[r2SCAN] cubic lanthanum dihydride: energy of formation = -0.74 eV/atom; vs experimental value: formation enthalpy -208 kJ/mol (roughly)
[r2SCAN+SOC] AlB2N2P in No. 156: energy of formation = -0.73 eV/atom
[r2SCAN] RuIrGeTi in No. 99: energy of formation = -0.52 eV/atom
[PBEsol] Mg6Bi3As in No. 8: energy of formation = -0.31 eV/atom
[r2SCAN] HfNbC2 in P4/mmm: energy of formation = -0.92 eV/atom
[PBEsol] CsCl-type MgAu: energy of formation = -0.60 eV/atom
[PBEsol] Ba2InNbO6 in Fm-3m: energy of formation = -2.75 eV/atom
[r2SCAN] Ti2NbCN2 in No. 156: energy of formation = -1.47 eV/atom